Calculated properties

Calculations on tetragonal Cu2I4Zn (I-42m) (+1% uniaxial strain along [100]) with rMS-RPBEl yield a calculated band gap of 1.9 eV. Measurements on Cu2I4Zn (I-42m) find a band gap of 3.1 eV (film, optical absorption).
With GW (G0W0 from HSE06), we obtain for monoclinic BaBiCaO6Ta (Cm) (on the lattice of BaSrBiTaO6) a calculated band gap of 4.2 eV.
With TPSSh, we obtain for Ca3N2 (P-3m1) (-2.4% biaxial strain in the (10-10) plane) a calculated band gap of 2.4 eV. In experiments on unstrained Ca3N2 (α, anti-bixbyite, Ia-3), the band gap is 1.55 eV.
Calculations on rhombohedral Mo2N3Ta (R32) with DFT-HSE06 yield a calculated band gap of 0.0 eV.
Calculations on defect chalcopyrite ZnGa2Se4 (I-4) with r2SCANh yield a calculated band gap of 2.6 eV. As measured, it has a band gap of 2.2 eV (defect chalcopyrite, 298 K, approximate).
With DFT (LDA), we obtain for tetragonal CsKMg4P4Rb2 (I4mm) (-1% biaxial strain in the (100) plane) a calculated band gap of 1.4 eV.
Calculations on hexagonal GeNbNi (P63mc) (on the lattice of ZrNiGe) with DFT-HSE06 yield a calculated band gap of 0.0 eV.
Calculations on rhombohedral PtS2 (R-3m) (-3.6% biaxial strain in the (0001) plane, other dimensions held) with HSE06+D3(BJ) yield a calculated band gap of 1.0 eV. In the lab, unstrained PtS2 (P-3m1) shows a band gap of 0.95 eV.
Calculations on cubic AlOSr3 (Pm-3m) with DFT-HSE06 yield a calculated band gap of 0.0 eV.
With B3LYP, we obtain for tetragonal GeO4Sr2 (I4/mmm) a calculated band gap of 4.9 eV.
With DFT-HSE06, we obtain for sphalerite TeZn (+1.5% shear strain between [001] and [110]) a calculated band gap of 2.2 eV. In the lab, unstrained TeZn (F-43m) shows a band gap of 2.26 eV.
With HSE12s, we obtain for B20 CoSi a calculated band gap of 0.0 eV.